AM05 run on CaMgC3 (Pmn21, no. 31) finished: average volume per atom = 14.5 Å³ per atom
PBEsol run on Pb8SeS5Te2 (Fmm2, no. 42) finished: average volume per atom = 28.0 Å³ per atom
PBEsol run on WO2 (Pbcn) finished: average volume per atom = 10.9 Å³ per atom [expt.: WO2 (P21/c): volume 11.09 Å³/atom (diffraction)]
PBEsol run on Cd2Mg3ZnS6 (Pm, no. 6) finished: average volume per atom = 22.7 Å³ per atom
SevenNet-0 (machine-learned potential) run on Ni6Ag2SnPb11 (Pm, no. 6) finished: average volume per atom = 23.2 Å³ per atom
r²SCAN run on Fe2PdNi5 (Pbam, no. 55) finished: average volume per atom = 11.5 Å³ per atom
PET-OMAD-S (machine-learned potential) run on Be2SnGeP4 (I-4, no. 82) finished: average volume per atom = 18.4 Å³ per atom
PBEsol run on CaAuInGa (C2/m, no. 12) finished: average volume per atom = 21.1 Å³ per atom
MACE-MPA-0 (machine-learned potential) run on CdAl4Sb4Se (Cm) finished: average volume per atom = 29.9 Å³ per atom
optB88-vdW run on SrGeF6 (strontium hexafluorogermanate) (R-3m, no. 166) finished: average volume per atom = 12.7 Å³ per atom
HSE06 run on BaAg2Sn2 (Fmmm, no. 69) finished: average volume per atom = 27.2 Å³ per atom [expt.: BaAg2Sn2 (I4/mmm): volume 26.26 Å³/atom (diffraction)]
r2SCAN+D3(BJ) run on Zr4N4AtI3 (Fmm2, no. 42) finished: average volume per atom = 24.6 Å³ per atom
PBEsol run on TiMnGaC (P63mc, no. 186) finished: average volume per atom = 11.8 Å³ per atom
r²SCAN run on Ta2NbRu2Cu (P4mm, no. 99) finished: average volume per atom = 15.6 Å³ per atom
PET-OMat-S (machine-learned potential) run on Cr12PdRh3 (Fm-3, no. 202) finished: average volume per atom = 12.4 Å³ per atom
PBEsol run on Si5CGe4 (Cm, no. 8) finished: average volume per atom = 18.7 Å³ per atom
r2SCAN+rVV10 run on YMn3Al4O12 (Im-3, no. 204) (remark: not the ground state) finished: average volume per atom = 9.1 Å³ per atom
HSE06 run on Sc4SnSe2S (Imma) finished: average volume per atom = 20.9 Å³ per atom
PBEsol run on Tl2CdGeS4 (I-42m) finished: average volume per atom = 24.0 Å³ per atom
PBEsol run on Al4As3Sb (Pm, no. 6) finished: average volume per atom = 24.4 Å³ per atom
HSE06 run on YNiGa2 (Cmcm, no. 63) finished: average volume per atom = 17.2 Å³ per atom [expt.: volume 17.18 Å³/atom (diffraction)]
PBEsol run on Ru2RhPt (P4mm, no. 99) finished: average volume per atom = 13.8 Å³ per atom
r²SCAN run on Rh5SiGe2 (Pmc21, no. 26) finished: average volume per atom = 13.9 Å³ per atom
PBEsol run on LaLuTa2N4O2 (Fmm2) finished: average volume per atom = 12.4 Å³ per atom
rev-vdW-DF2 run on W3Se5Te (Cm, no. 8) finished: average volume per atom = 21.6 Å³ per atom
PBEsol run on In3GaAs2Sb2 (Amm2, no. 38) finished: average volume per atom = 29.9 Å³ per atom
r²SCAN run on HfPd5In4 (P4/mmm, no. 123) finished: average volume per atom = 17.7 Å³ per atom
r2SCAN+rVV10 run on PbSbO2I (Cmcm) finished: average volume per atom = 21.6 Å³ per atom
HSE06 run on Ba2InGaO5 (Cm, no. 8) finished: average volume per atom = 16.1 Å³ per atom
r²SCAN run on Ba2LaRuS2O4 (I4/mmm, no. 139) (remark: not the ground state) finished: average volume per atom = 19.5 Å³ per atom
PBEsol run on CaTl2PbBr6 (R3, no. 146) finished: average volume per atom = 35.7 Å³ per atom
PBEsol run on AgGa2Al3 (C2/m, no. 12) finished: average volume per atom = 16.6 Å³ per atom